[rVV10] SrIr2 [Fd-3m], biaxial ε∥ = -1.5%, (001) plane: density of states within about 0.2 eV of the Fermi level = 0.987 states/eV per atom
[RPBE] hcp Mg [P63/mmc]: volume = 24 Å³/atom [experiment: volume 23.79 Å³/atom (diffraction)]
[DFT (PBEsol)] Pb2SnSe3 [I4/mmm]: volume = 28 Å³/atom
[PET-OMAD-S (machine-learned potential)] Ta3NbRu4Sb4 [P-43m]: formation energy = -0.4 eV/atom
[DFT (LDA)] shandite-type Ni3Sn2S2 [R-3m], +0.75% biaxial strain in the (0001) plane: volume = 15 Å³/atom [experiment: unstrained Ni3Sn2S2 (R-3m): volume 16.19 Å³/atom (diffraction)]
[DFT (PBE)] AlHfC2 [P-6m2]: volume = 14 Å³/atom
[WC] rocksalt CaS [Fm-3m], uniaxial strain ε = +1% along [001] (remark: doubtful): electron effective mass = 0.40 m_e
[DFT (r2SCAN)] beta-Sn, biaxial ε∥ = -1%, (001) plane: resistivity times mean free path, ρλ (in the basal plane) = 8.335 10⁻¹⁶ Ω m², resistivity times mean free path, ρλ (along c) = 9.440 10⁻¹⁶ Ω m², energy relative to the unstrained cell = 2.171 meV/atom, mean in-plane stress, positive in tension = -1.263 GPa
[PET-OMAD-S (machine-learned potential)] ordered Cd0.5Hg0.5S [P-4m2]: elastic constant C44 = 24.25 GPa, Poisson's ratio (Hill average) = 0.378, longitudinal speed of sound in a polycrystal = 3.581 km/s, transverse speed of sound in a polycrystal = 1.584 km/s, elastic Debye temperature = 182.0 K
[optB86b-vdW] V3Sn [Pm-3n], in the unit cell of V3Ge: density of states within about 0.2 eV of the Fermi level = 1.387 states/eV per atom, largest spin moment on one atom = 0.000 μB
[LAK] rocksalt LiCl [Fm-3m]: volume = 17 Å³/atom [experiment: volume 17.00 Å³/atom (diffraction)]
[DFT (PBEsol)] rock-salt NbC [Fm-3m], at 2.5 GPa: volume = 11 Å³/atom [experiment: NbC (Fm-3m) at ambient pressure: volume 11.16 Å³/atom (diffraction)]
[DFT (PBE)] B3 AlSb, +3.6% shear, axes [001] and [110]: electron effective mass = 0.16 m_e [experiment: unstrained AlSb (F-43m): electron mass 0.29 m_e (conductivity, X minima)]
[DFT (PBEsol)] CsBiSe2 [R-3m], in the unit cell of TlBiSe2: electron effective mass = 0.16 m_e
[DFT (LDA)] half-Heusler TiNiSb: volume = 16 Å³/atom [experiment: volume 16.87 Å³/atom (diffraction)]
[PET-OMat-S (machine-learned potential)] Ta2NbCN2 [Amm2]: lowest optical phonon at the zone centre (negative if imaginary) = 161.8 cm⁻¹
[DFT (PBE)] B1 CsF, P = 2 GPa: hole mass (harmonic mean over directions) = 1.857 m_e, shear modulus (Hill average) = 11.02 GPa, Young's modulus (Hill average) = 29.51 GPa, elastic constant C11 = 57.97 GPa, elastic constant C12 = 17.01 GPa [experiment: CsF (NaCl structure, Fm-3m) at ambient pressure: shear modulus 9.61 GPa (polycrystal, 298 K, Voigt-Reuss-Hill average of single-crystal constants, from single-crystal elastic constants), Young's modulus 25.41 GPa (polycrystal, 298 K, Voigt-Reuss-Hill average of single-crystal constants, from single-crystal elastic constants), C11 44.06 GPa, C12 13.8 GPa (single crystal, 298 K, adiabatic, ultrasonic)]
[DFT (PBEsol)] rocksalt ScAs, P = 5 GPa: lattice constant a = 5.329 Å, density = 5.261 g/cm³, mean distance to the nearest neighbour = 2.665 Å, shortest distance from As to its first shell of neighbours = 2.665 Å, longest distance from As to its first shell of neighbours = 2.665 Å, change in volume = -4.779 % [experiment: ScAs (Fm-3m) at ambient pressure: a = 5.464 Å (diffraction)]
[DFT (PBEsol)] LiF [Fm-3m], at 3 GPa: lattice constant a = 3.948 Å, density = 2.799 g/cm³, mean distance to the nearest neighbour = 1.974 Å, shortest distance from Li to its first shell of neighbours = 1.974 Å, longest distance from Li to its first shell of neighbours = 1.974 Å, change in volume = -3.700 % [experiment: LiF (Fm-3m) at ambient pressure: a = 4.027 Å (single crystal, from 2d spacing of (200) planes); LiF (cubic, Fm-3m) at ambient pressure: density 2.635 g/cm³ (293 K)]
[DFT (LDA)] ScAuSi [F-43m]: volume = 19 Å³/atom [experiment: ScAuSi (P-6m2): volume 17.42 Å³/atom (diffraction)]
[DFT (PBEsol)] wurtzite MgSe: lowest optical phonon at the zone centre (negative if imaginary) = 53.71 cm⁻¹, mean lattice thermal conductivity at 300 K = 16.50 W/(m K), lattice thermal conductivity across the c axis at 300 K = 15.32 W/(m K), lattice thermal conductivity along the c axis at 300 K = 18.87 W/(m K), mean lattice thermal conductivity at 300 K with a single isotope of each element = 17.63 W/(m K)
[DFT (PBEsol)] Nb3Ag [Cmmm]: density of states within about 0.2 eV of the Fermi level = 0.727 states/eV per atom, mean Fermi velocity = 4.492 10⁵ m/s, Drude plasma energy (mean over directions) = 5.690 eV, resistivity times mean free path, ρλ (mean over directions) = 9.496 10⁻¹⁶ Ω m²
[PBE+D3(BJ)] Ga2AlPSb2 [I-4m2]: theoretical band gap = 0.5 eV
[GW (G0W0@PBE)] rock-salt CaO [Fm-3m]: theoretical band gap = 5.8 eV [experiment: band gap 7.0 eV]